Calculated properties

compound; space group; case; functional; result; experiment
cubic barium lanthanum tantalum oxide (Ba2LaTaO6); Fm-3m; -; HSE06; formation energy per atom -3.17 eV per atom; -
B1 CaTe; -; -; r2SCAN+rVV10; V/N 32.0 Å3/atom; volume = 31.93 Å³/atom (diffraction)
orthorhombic ordered Na0.5Li0.5CrS2; Imma; transition: Curie; r2SCAN fit to orders, Monte Carlo; T_C from J_ij fitted to energies of spin configurations 113 K; -
hexagonal Pd-In compound Pd2In; P63/mmc; -; r2SCAN; "density ρ 10.89 g/cm^3; E_coh 4.07 eV per atom; DOS at E_F 0.305 per eV per atom"; -
tetragonal lithium barium titanium sulfide (Li2BaTiS4); I-42m; -; PBE; total magnetic moment per atom 0.00 μ_B/atom; -
BaAuSb; P63/mmc; -; HSE06; V/N 31.2 Å3/atom; volume = 30.26 Å³/atom (293 K, diffraction)
tetragonal Mg-Os-Sn compound MgOsSn4; I4/mcm; -; r2SCAN; "shear modulus 63.2 GPa; Young's modulus 154 GPa"; -
monoclinic potassium platinum tantalum telluride (KPtTaTe3); P21/m; -; r2SCAN; V/N 28.5 Å3/atom; -
tetragonal titanium fluoride (TiF4); I4/mmm; spin polarisation off; r2SCAN+U; formation energy per atom -3.53 eV per atom; TiF4 (Pnma): formation enthalpy = -393.6 kcal/mol (298 K)
triclinic AsPTe3; P1; -; HSE06+D3; "theoretical direct band gap 0.64 eV; density ρ 5.88 g/cm^3; ΔE vs. competing phases 117 meV per atom"; -
hexagonal Ta4CN3; P-6m2; -; r2SCAN; total magnetic moment per atom 0.00 μ_B/atom; -
Mn3O2(SO4)2; P-1; -; r2SCAN; theoretical E_g 0.44 eV; -
MgS2O7; C2; -; PBE; formation energy per atom -1.60 eV per atom; -
rock-salt CaSe; Fm-3m; -; r2SCAN+rVV10; "density ρ 3.83 g/cm^3; ΔE vs. competing phases -394 meV per atom; E_coh 4.79 eV per atom"; density = 3.77 g/cm³ (B1), cohesive energy = 776 kJ/mol (heats of formation)
orthorhombic Ba-Ni-In compound Ba7NiIn2; Imm2; -; r2SCAN; "largest atomic magnetic moment 0.15 μB; μ_0M 0.00 T; absolute spin polarisation at the Fermi level 0.0 %; energy of the lowest non-ferromagnetic order relative to the ferromagnetic state -16 meV per magnetic atom"; -
rhombohedral calcium iron oxide (Ca9FeO10); R-3m; -; r2SCAN+U; "density ρ 3.59 g/cm^3; ΔE vs. competing phases 15 meV per atom"; -
cubic potassium lithium lutetium fluoride (K2LiLuF6); Fm-3m; -; r2SCAN0; "theoretical direct band gap 10.27 eV; density ρ 4.38 g/cm^3; ΔE vs. competing phases 44 meV per atom"; -
cubic silver niobium selenide (Ag3NbSe4); P-43m; -; PBE; theoretical E_g 1.38 eV; -
Cs4PdSn4; P3; -; r2SCAN; total magnetic moment per atom 0.00 μ_B/atom; -
rhombohedral La13Rh4Sb9Te4; R3; -; PBEsol; "density ρ 6.94 g/cm^3; DOS at E_F 0.19 per eV per atom"; -
CuAu-ordered CuAlS2; -; -; r2SCAN; "density ρ 3.50 g/cm^3; ΔE vs. competing phases 13 meV per atom; E_coh 4.31 eV per atom"; CuAlS2 (chalcopyrite, I-42d): density = 3.47 g/cm³
orthorhombic sodium bismuth oxide (NaBiO2); Ibam; -; r2SCAN; "density ρ 6.25 g/cm^3; ΔE vs. competing phases 109 meV per atom; E_coh 3.63 eV per atom"; -
Ga2SnTeSe2; P3m1; -; r2SCAN+rVV10; formation energy per atom -0.47 eV per atom; -
cubic Li3Bi; Fm-3m; -; r2SCAN+rVV10; B_0 31 GPa; -